Simulation summary

Compound  Symmetry  System  measured  Method  Remark  Magnetic moment [Bohr magnetons per atom]
rubidium zinc manganese fluoride (RbZnMnF6)  Imma  -  -  r2SCAN  -  0.0
sodium iron tin oxide (NaFeSn3O8)  Cm  -  -  PBE+U  -  0.0
cubic SrRuO3  -  -  SrRuO3 (Pnma): saturation moment per atom 0.32 μB  PBEsol  -  0.3
L12 Fe3Pt  Pm-3m  at 6 GPa  Fe3Pt (Cu3Au (L1_2) type, ordered, Pm-3m) at ambient pressure: saturation moment per atom 2.2 μB (extrapolated to 0 K, magnetization)  RPBE  -  2.1
ThCr2Si2-type PrCo2Si2  I4/mmm  -  -  PBE  -  0.4
intermetallic NdLa  R-3m  ε_biax = -0.75% in the (0001) plane  -  PBE  -  2.1
bcc Fe  Im-3m  -  saturation moment per atom 2.22 μB (from saturation magnetisation)  PBEsol  -  2.2
strontium iron nickel oxide (Sr2FeNiO6)  Fm-3m  -  SrFe0.5Ni0.5O3 (alloy, Pm-3m): saturation moment per atom 0.36 μB (5 K, SQUID magnetometry)  LDA  -  0.4
MnFe2Ni3  P4/mmm  -  -  PBE  -  1.6
tungsten molybdenum chromium nitride (W3MoCrN5)  P3m1  +1% uniaxial strain parallel to [0001]  -  PBEsol  doubtful  0.1
cesium manganese tin oxide (CsMnSnO4)  Pna2_1  -  -  r2SCAN  -  0.6
Ni21B6Pb2  Fm-3m  -  -  PBE  -  0.0
manganese copper antimonide (Mn3Cu7Sb3)  P6_3/m  -  -  PBE  -  0.0
rubidium manganese telluride (RbMnTe2)  I-4m2  ε_biax = +1.5% in the (001) plane  -  PBE  -  1.0
intermetallic Fe3CoPdNi  Amm2  -  -  PBE  -  1.8
CrGeTe3  -  two-dimensional (2D) nanosheet  -  r2SCAN  -  0.6